Computed values

According to MACE-MPA-0 (machine-learned potential), NbVN2 (P321, trigonal) has a lowest ω_opt(Γ) (< 0 if imaginary) of -99.61 cm-1.
According to PBEsol, Li2AlPTe (P4/mmm) has a lowest ω_opt(Γ) (< 0 if imaginary) of -43.01 cm-1.
At the PBE+U level, lithia (Pn-3m, cubic) shows a lowest ω_opt(Γ) (< 0 if imaginary) of -27.31 cm-1.
At the PET-MAD-S 1.6 (machine-learned potential) level, TiCuNaN2 (P-4m2, tetragonal) shows a lowest ω_opt(Γ) (< 0 if imaginary) of 87.38 cm-1.
At the PET-OMat-S (machine-learned potential) level, VTiC2 (P4/mmm, tetragonal) shows a lowest ω_opt(Γ) (< 0 if imaginary) of 291.9 cm-1.
According to PET-OMAD-S (machine-learned potential), Cu6RhIr (P-6m2, hexagonal) has a lowest ω_opt(Γ) (< 0 if imaginary) of 64.04 cm-1.
According to PBE, a two-dimensional (2D) nanosheet of PtSnSe4 (+2.4% uniaxial strain in its plane, at right angles to a shortest lattice vector, other dimensions held) has a lowest ω_opt(Γ) (< 0 if imaginary) of 78.02 cm-1.
According to Tersoff (force field), a two-dimensional (2D) nanosheet of boron nitride (-1.2% uniaxial strain along a shortest lattice vector) has a lowest ω_opt(Γ) (< 0 if imaginary) of 879.1 cm-1.
At the MACE-MPA-0 (machine-learned potential) level, ZnCd3Se4 (Cm, monoclinic) shows a lowest ω_opt(Γ) (< 0 if imaginary) of 34.09 cm-1.
At the PBE+D3(BJ) level, 2H-tin(IV) sulfide (+1% biaxial strain in the (0001) plane) shows a lowest ω_opt(Γ) (< 0 if imaginary) of 196.0 cm-1 and an ε_∞ (isotropic average) of 8.233. When unstrained SnS2 (P-3m1) is measured, the electronic permittivity is 7.6 (in the basal plane).
At the PET-MAD-S 1.6 (machine-learned potential) level, MgK6Te4 (P63mc, hexagonal) shows a lowest ω_opt(Γ) (< 0 if imaginary) of 38.40 cm-1.
According to LDA, B2NP (R3m, rhombohedral) (+2% biaxial strain in the (0001) plane, other dimensions held) has a lowest ω_opt(Γ) (< 0 if imaginary) of 293.1 cm-1.
According to PBE, SnMnTi2 (Fm-3m, cubic) (remark: doubtful) has a lowest ω_opt(Γ) (< 0 if imaginary) of -37.65 cm-1.
According to MACE-MPA-0 (machine-learned potential), CaSrS2 (R-3m, rhombohedral) has a lowest ω_opt(Γ) (< 0 if imaginary) of 119.0 cm-1.
According to SevenNet-l3i5 (machine-learned potential), GaInCu2O4 (P-3m1, trigonal) (+3.38% shear strain between [1-100] and [0001]) has a lowest ω_opt(Γ) (< 0 if imaginary) of 45.95 cm-1.
At the PBE level, Al3PAsSb (P3m1, trigonal) shows a lowest ω_opt(Γ) (< 0 if imaginary) of 55.43 cm-1.
According to optB88-vdW, PtWSe2Te2 (P2/m, monoclinic) has a lowest ω_opt(Γ) (< 0 if imaginary) of 50.11 cm-1.
At the PBEsol level, NbTiC2 (R-3m, rhombohedral) shows a lowest ω_opt(Γ) (< 0 if imaginary) of 211.6 cm-1.
At the SevenNet-0 (machine-learned potential) level, Sc7YN8 (Cmmm, orthorhombic) shows a lowest ω_opt(Γ) (< 0 if imaginary) of 161.8 cm-1.
At the PBE+D3(BJ) level, Al3PAs2 (P3m1, trigonal) shows a lowest ω_opt(Γ) (< 0 if imaginary) of 67.20 cm-1.
According to PET-OMat-S (machine-learned potential), GaTlSTe (Pm, monoclinic) (remark: doubtful: it relaxed to a cell whose proportions differ from the given one's by over 8%) has a lowest ω_opt(Γ) (< 0 if imaginary) of 20.23 cm-1.
According to PBEsol, titanium monosilicide (Cmmm, orthorhombic) (-2% uniaxial strain along [001]) has a lowest ω_opt(Γ) (< 0 if imaginary) of 159.2 cm-1.
According to PBE, AuPt (P-6m2, hexagonal) (+2.25% biaxial strain in the (0001) plane) has a lowest ω_opt(Γ) (< 0 if imaginary) of 40.91 cm-1.
At the LDA level, cubic K3Sb (Fm-3m) (at 1 GPa) shows a lowest ω_opt(Γ) (< 0 if imaginary) of 74.25 cm-1.